First-principles data

| crystal | space group | functional | electrical resistivity at 300 K [μΩ cm] | experimental value |
|---|---|---|---|---|
| ordered Sr0.5Ca0.5Pd2 | F-43m | r2SCAN | 21.9 | - |
| alpha-MoSi2 | I4/mmm | PBEsol | 14.5 | resistivity = 21.5 μΩ cm (C11b, 298 K) |
| YbHg3 | P63/mmc | PBEsol | 17.3 | - |
| SrF | P4/nmm | r2SCAN | 7.4 | - |
| Pd3Ca2Ge | R-3m | r2SCAN | 13.4 | - |
| Be2Pt2YC | I4/mmm | r2SCAN | 8.4 | - |
| Ga2CdPt3 | P6/mmm | r2SCAN | 10.3 | - |
| Pt5NiZr2 | P4/mmm | r2SCAN | 15.0 | - |
| Hf2AlB2 | P-6m2 | PBEsol | 18.9 | - |
| AcI | P63/mmc | r2SCAN | 28.7 | - |
| LaPtP | P63/mmc | PBEsol | 49.1 | - |
| HgY2H2 | I4/mmm | r2SCAN | 30.3 | - |
| PtTe | R-3m | PBEsol | 12.5 | - |
| SnTlRh4Mg2 | P4/mmm | r2SCAN | 4.5 | - |
| ScHoB4 | Pmmm | r2SCAN | 13.7 | - |
| CuLiP | P4/nmm | r2SCAN | 13.1 | - |
| AlB2-type MgB2 | P6/mmm | r2SCAN | 6.4 | resistivity = 9.6 μΩ cm (polycrystal, 300 K) |
| TlNa3 | I4/mmm | PBEsol | 28.7 | - |
| Zr2SiAsTe2 | P-4m2 | PBEsol | 18.2 | - |
| Ba3KGe4 | Imm2 | r2SCAN | 131.3 | - |
| NiLaGe3 | I4mm | r2SCAN | 14.8 | - |
| Hf2P3Se | P4mm | PBEsol | 30.6 | - |
| CdPd2Li | P4/mmm | r2SCAN | 4.1 | - |
| Be3Li2Si | R-3m | r2SCAN | 9.5 | - |
| C15 Al2Lu | - | PBEsol | 24.4 | - |
| MAX-phase InZr2N | - | PBEsol | 28.6 | - |
| BiPbPd3S2 | R-3m | PBEsol | 44.4 | - |
| NiCuAl2Si2 | R3m | r2SCAN | 5.6 | - |
| TcTi2H2 | I4/mmm | r2SCAN | 15.0 | - |
| TiFe | Pm-3m | PBEsol | 7.1 | resistivity = 16.7 μΩ cm (CsCl type, 298 K, residual resistivity ratio 8) |
| NbIr3 | Pm-3m | PBEsol | 7.6 | - |
| C16 Zr2Ni | I4/mcm | PBEsol | 68.4 | - |